Computed values

Crystal & Symmetry & Case & Theory & Result & experimental value \\
\hline
ScPtRh2 & P4/mmm & at 10 GPa & DFT-r2SCAN & lattice constant a 3.886 Å; lattice constant c 3.827 Å; density 12.81 g/cm³; mean distance to the nearest neighbour 2.727 Å; mean distance from the Rh site to its 12 nearest neighbours 2.734 Å & - \\
Al₃AsSb₂ & I4̄m2, no. 119 & +1.5% uniaxial strain parallel to [001] & DFT-r2SCAN & lattice constant a 4.236 Å; lattice constant c 18.29 Å; density 4.040 g/cm³; mean distance to the nearest neighbour 2.589 Å; shortest distance from Sb to its first shell of neighbours 2.655 Å; longest distance from Sb to its first shell of neighbours 2.655 Å & - \\
Cs₂TeBr₄I₂ & I4/mmm, no. 139 & - & DFT-r2SCAN & lattice constant a 8.105 Å; lattice constant c 11.22 Å; density 4.356 g/cm³; mean distance to the nearest neighbour 3.062 Å; mean distance from Cs to its 12 nearest neighbours 4.027 Å & - \\
orthorhombic V₂O₅ & Pmmn, no. 59 & - & DFT-r2SCAN & lattice constant a 3.541 Å; density 3.386 g/cm³; mean distance to the nearest neighbour 1.687 Å; longest distance from V to its first shell of neighbours 2.029 Å & a = 11.52 Å (oP14, on the paper's own axes), density = 3.357 g/cm³ (rhombic, 291 K) \\
4H-ZnS & - & - & DFT-r2SCAN & lattice constant a 3.808 Å; lattice constant c 12.47 Å; density 4.133 g/cm³; mean distance to the nearest neighbour 2.333 Å; shortest distance from Zn to its first shell of neighbours 2.333 Å; longest distance from Zn to its first shell of neighbours 2.338 Å & a = 3.82, c = 12.48 Å (4H); ZnS (phase not stated): density = 4.08 g/cm³ (CVD material) \\
SrIr2In2 & I4/mmm & - & DFT-r2SCAN & lattice constant a 4.505 Å; lattice constant c 11.07 Å; density 10.37 g/cm³; mean distance to the nearest neighbour 2.746 Å & - \\
ordered K₁.₅Na₀.₅Te & P4̄m2, no. 115 & - & DFT-HSE06 & lattice constant a 5.658 Å; lattice constant c 7.993 Å; density 2.567 g/cm³; mean distance to the nearest neighbour 3.445 Å & - \\
MgZn₅S₃Se₃ & P3m1, no. 156 & - & DFT-r2SCAN & lattice constant a 3.937 Å; lattice constant c 19.38 Å; density 4.367 g/cm³; mean distance to the nearest neighbour 2.375 Å; shortest distance from Mg to its first shell of neighbours 2.419 Å; longest distance from Mg to its first shell of neighbours 2.584 Å & - \\
Ti₂PdNiZn₂In₂ & P4̄m2, no. 115 & - & DFT-r2SCAN & lattice constant a 4.440 Å; lattice constant c 6.371 Å; density 8.212 g/cm³; mean distance to the nearest neighbour 2.713 Å & - \\
Hf₂GaBi₃ & P4̄m2, no. 115 & (001) biaxial strain, ε = -4.5% & DFT-r2SCAN & lattice constant a 3.865 Å; lattice constant c 9.089 Å; density 12.89 g/cm³; mean distance to the nearest neighbour 2.898 Å; shortest distance from Ga to its first shell of neighbours 2.733 Å; longest distance from Ga to its first shell of neighbours 3.013 Å & - \\
greenockite (CdS) & - & at 6 GPa & DFT-r2SCAN & lattice constant a 4.053 Å; lattice constant c 6.600 Å; density 5.111 g/cm³; mean distance to the nearest neighbour 2.478 Å; shortest distance from Cd to its first shell of neighbours 2.478 Å; longest distance from Cd to its first shell of neighbours 2.482 Å & CdS (P63mc) at ambient pressure: a = 4.136, c = 6.714 Å; CdS (hexagonal, P63mc) at ambient pressure: density = 4.8 g/cm³ \\
K₄CdAs₂ & R3̄m, no. 166 & - & DFT-r2SCAN & lattice constant a 5.786 Å; lattice constant c 27.85 Å; density 2.583 g/cm³; mean distance to the nearest neighbour 2.995 Å; shortest distance from Cd to its first shell of neighbours 2.486 Å; longest distance from Cd to its first shell of neighbours 2.486 Å & a = 5.797, c = 27.724 Å (diffraction structure determination) \\
Zn₂CdHgS₃Se & Pm, no. 6 & (001) biaxial strain, ε = -2.4% & DFT-HSE06 & lattice constant a 6.488 Å; lattice constant b 3.916 Å; lattice constant c 7.205 Å; density 5.615 g/cm³; mean distance to the nearest neighbour 2.403 Å; shortest distance from Cd to its first shell of neighbours 2.528 Å & - \\
VMo₂CrO₆ & R3, no. 146 & at 4 GPa & DFT-r2SCAN & lattice constant a 4.614 Å; lattice constant c 15.68 Å; density 6.735 g/cm³; mean distance to the nearest neighbour 1.971 Å; shortest distance from Cr to its first shell of neighbours 1.959 Å; longest distance from Cr to its first shell of neighbours 2.036 Å & - \\
Ga₃AlSb₃N & Pmm2, no. 25 & - & DFT-r2SCAN & lattice constant a 3.979 Å; lattice constant b 8.270 Å; lattice constant c 5.599 Å; density 5.547 g/cm³; mean distance to the nearest neighbour 2.307 Å; mean distance from Sb to its 4 nearest neighbours 2.633 Å & - \\
HfSnSSe3 & P3m1 & at 1 GPa & HSE06+D3 & lattice constant a 3.715 Å; lattice constant c 12.14 Å; density 6.481 g/cm³; mean distance to the nearest neighbour 2.629 Å; shortest distance from Sn to its first shell of neighbours 2.578 Å; longest distance from Sn to its first shell of neighbours 2.665 Å & - \\
GaAl₃N₂As₂ & P3m1, no. 156 & - & DFT-r2SCAN & lattice constant a 3.556 Å; lattice constant c 11.86 Å; density 4.201 g/cm³; mean distance to the nearest neighbour 2.053 Å & - \\
ordered GaP₀.₈Sb₀.₂ & R3m, no. 160 & at 1.5 GPa & DFT-r2SCAN & lattice constant a 3.924 Å; lattice constant c 48.22 Å; density 4.604 g/cm³; mean distance to the nearest neighbour 2.367 Å; shortest distance from P to its first shell of neighbours 2.328 Å; longest distance from P to its first shell of neighbours 2.385 Å & - \\
YTlTe2 & R-3m & - & DFT-HSE06 & lattice constant a 4.443 Å; lattice constant c 24.50 Å; density 6.526 g/cm³; mean distance to the nearest neighbour 3.191 Å; mean distance from Y to its 6 nearest neighbours 3.096 Å & a = 4.47, c = 24.32 Å (α-NaFeO2 type), density = 6.49 g/cm³ (α-NaFeO2 type, X-ray density) \\
GaAl₃PAs₃ & Amm2, no. 38 & (001) biaxial strain, ε = -3% & DFT-r2SCAN & lattice constant a 3.857 Å; lattice constant b 7.713 Å; lattice constant c 11.55 Å; density 3.929 g/cm³; mean distance to the nearest neighbour 2.389 Å; shortest distance from As to its first shell of neighbours 2.409 Å & - \\
Sn3Pb3S2Se4 & C2 & - & DFT-r2SCAN & lattice constant a 7.388 Å; lattice constant b 12.98 Å; lattice constant c 7.386 Å; density 6.757 g/cm³; mean distance to the nearest neighbour 2.865 Å; β of the conventional cell 109.6 ° & - \\
Y2S2Se & Immm & - & DFT-HSE06 & lattice constant a 4.029 Å; lattice constant b 5.365 Å; lattice constant c 12.78 Å; density 3.859 g/cm³; mean distance to the nearest neighbour 2.746 Å; mean distance from Se to its 4 nearest neighbours 2.871 Å & - \\
In₂GaAsSb₂ & P4̄m2, no. 115 & at 6 GPa & DFT-r2SCAN & lattice constant a 4.292 Å; lattice constant c 18.25 Å; density 6.105 g/cm³; mean distance to the nearest neighbour 2.597 Å; shortest distance from Ga to its first shell of neighbours 2.584 Å; longest distance from Ga to its first shell of neighbours 2.592 Å & - \\
ordered Ga₀.₅Al₀.₅P & P3m1, no. 156 & +3% uniaxial strain parallel to [112̄0] & DFT-r2SCAN & lattice constant a 3.854 Å; lattice constant c 6.316 Å; density 3.182 g/cm³; mean distance to the nearest neighbour 2.364 Å; shortest distance from Ga to its first shell of neighbours 2.366 Å; longest distance from Ga to its first shell of neighbours 2.391 Å & - \\